Simulation summary

According to r²SCAN+rVV10, In3AsS2 (space group Pmn21) has a volume of 28.4 Å³/atom.
At the r2SCAN level, Zr2Co2In (space group P4/mbm) shows a formation energy of -0.35 eV/atom.
According to r2SCAN, W3Al2C (space group P4132) has a density of 12.74 g/cm³, an energy above competing phases of 112 meV/atom, a cohesive energy of 6.49 eV/atom and a states at Fermi level of 0.46 per eV per atom.
According to r²SCAN+DMFT at 600 K with a fixed double counting, ZrMn6Si6 (space group P6/mmm) (double counting: fixed, kelvin: 600) has a magnetic ions' share of the states at the poorer edge of the gap by DMFT, taken as 0 if there is no gap or a wide band sets it of 0.00 %.
At the DD-RSH-CAM level, PrLuO3 (space group Pnma) (remark: 4f levels left out) shows a calculated excess of the least direct gap over the band gap by DD-RSH-CAM of 0.00 eV.
At the r²SCAN+rVV10 level, SrTeO4 (space group P2_1/c) shows a volume of 15.0 Å³/atom. Measurements on SrTeO4 (Pbcn) find a volume of 15.40 Å³/atom (295 K, diffraction).
At the r2SCAN level, thortveitite-type Y2Si2O7 shows a formation energy of -3.50 eV/atom.
At the r²SCAN+rVV10 level, Ag2In2TeSe3 (space group C2) shows a formation energy of -0.45 eV/atom.
At the r2SCAN level, TiNi6Cu (space group P4/mmm) shows a bulk modulus of 208 GPa.
At the r²SCAN+rVV10 level, Cd2AsBr (space group I-42d) shows a lattice thermal conductivity along a at 300 K by the Boltzmann equation in r2SCAN of 0.68 W/(m K), a lattice thermal conductivity along b at 300 K by the Boltzmann equation in r2SCAN of 0.68 W/(m K), a lattice thermal conductivity along c at 300 K by the Boltzmann equation in r2SCAN of 0.71 W/(m K), a free path beyond which half of the heat is carried at 300 K by the Boltzmann equation in r2SCAN of 15.3 nm, a mean lattice thermal conductivity with one isotope of each element at 300 K by the Boltzmann equation in r2SCAN of 0.69 W/(m K) and a share of the heat-carrying phonons' scattering that is by four-phonon collisions at 300 K by the Boltzmann equation in r2SCAN of 40.0 %.
According to r2SCAN, Sr2CuSi3 (space group Fmmm) has a density of 3.96 g/cm³, an energy above competing phases of -78 meV/atom, a cohesive energy of 4.13 eV/atom and a states at Fermi level of 0.13 per eV per atom.
At the Meep, on r²SCAN with the gap of G₀W₀@r²SCAN level, Sr3LaNb3O12 (space group R3) (gap: G0W0, wavelength: 365, pitch: 164, height: 292) shows an efficiency of a flat lens's zone at 365 nm of 69.8 %.
According to HSE06, half-Heusler LaPdBi has a net magnetic moment of 0.00 μB/atom.
According to r2SCAN, ZrGeSi (space group Cmcm) has a density of 6.07 g/cm³, an energy above competing phases of 8 meV/atom, a cohesive energy of 5.39 eV/atom and a states at Fermi level of 0.20 per eV per atom.
At the Meep, on r²SCAN level, Fe5Ir3 (space group Cmmm) shows a contrast of the mask's dense lines of 93.6 % and a mask's difference in best focus between two pitches of 11.5 nm.
According to an optimally tuned hybrid (PBE-based, with a spin-orbit correction), ordered AlSb0.5P0.5 (space group I-42d) has a calculated excess of the least direct gap over the band gap, by the optimally tuned hybrid of 0.00 eV.
At the r2SCAN level, Ga4GeSb2Te (space group I-42m) shows an electron-phonon coupling λ with 0.1 holes per atom in r2SCAN of 0.38, a logarithmic mean energy of the phonons that couple with 0.1 holes per atom in r2SCAN of 13.0 meV, a superconducting temperature by anisotropic theory with 0.1 holes per atom in r2SCAN of 0.4 K and a superconducting temperature with 0.1 holes per atom in r2SCAN of 0.4 K.
According to Slack's formula on r²SCAN's elastic constants, Ca3In2O6 (space group Pmc2_1) has a lattice thermal conductivity at 300 K by Slack's formula of 3.0 W/(m K).
According to r²SCAN+DMFT at 600 K with no U on the anions and a fixed double counting, Mn7ZnN2 (space group P4/mmm) has a daylight transmittance of a metal's 10 nm film by DMFT of 26 %, a paramagnet's gap in DMFT's optics of 0.0 eV, a weight of the conductivity under 0.5 eV by DMFT, as a share of the bands' of 68 %, an absorption coefficient at 5000 nm by DMFT of 22.5 per μm, a reflectance at 5000 nm by DMFT of 80 % and a solar absorptance of a flat surface by DMFT of 41.9 %.
According to r2SCAN, NaB6 (space group Pm-3m) (wavelength: 1240, thickness: 10) has a contrast of the reflectance between polarisations at 1240 nm of 0 points.
At the perturbation theory (r²SCAN) level, Ga4Se3 (space group Pnnm) (temperature: 300, bands: hse06, carriers: holes, doping: 19) shows an electronic permittivity, as AMSET was given it of 11.8.
At the r2SCAN level, Er2Sc3S6 (space group C2/m) shows a volume of 20.3 Å³/atom.
According to DD-RSH-CAM, hexagonal Li2O2 has a calculated excess of the least direct gap over the band gap by DD-RSH-CAM of 0.00 eV.
According to HSE06, YbMg2Bi2 (space group P-3m1) has a calculated band gap of 0.78 eV. In experiments on it, the band gap is 0.2 eV (powder, thermal gap from Arrhenius fit of intrinsic resistivity).
According to optB86b-vdW, Cu2HgSnSeS3 (space group Cm) has a formation energy of -0.29 eV/atom.
According to Boltzmann equation in the hybrid HSE06, ZnCrF5 (space group P-1) (temperature: 300) (remark: without scattering by spins) has a mean lattice thermal conductivity in HSE06 at 300 K of 1.56 W/(m K), a lattice thermal conductivity in its worst direction at 300 K by the Boltzmann equation in HSE06 of 1.03 W/(m K) and a ratio of the best direction's lattice thermal conductivity to the worst's at 300 K by the Boltzmann equation in HSE06 of 1.86.
At the r2SCAN level, the (103) face of Sc3RuSi3 (space group Pnma) shows a work function of 3.80 eV.
According to r2SCAN, In2TeSe (space group P-6m2) has a density of 5.33 g/cm³, an energy above competing phases of 20 meV/atom and a cohesive energy of 2.96 eV/atom.
According to time-dependent r²SCAN, Ti3PdAl4 (space group P4/mmm) has a main peak of electron energy loss by TDDFT of 17.0 eV.
According to r²SCAN+U, Y2CuO4 (space group Cmce) has a density of 5.77 g/cm³ and an energy above competing phases of 23 meV/atom.
According to Meep, on r²SCAN, TiNb2C3 (space group P-3m1) has a wire-grid extinction ratio at 365 nm of 55.0 dB and a wire-grid transmittance at 365 nm of 59 %.
At the r²SCAN+rVV10 level, the (100) surface of Rh2Pt7 (space group C2/m) shows a work function of 5.38 eV.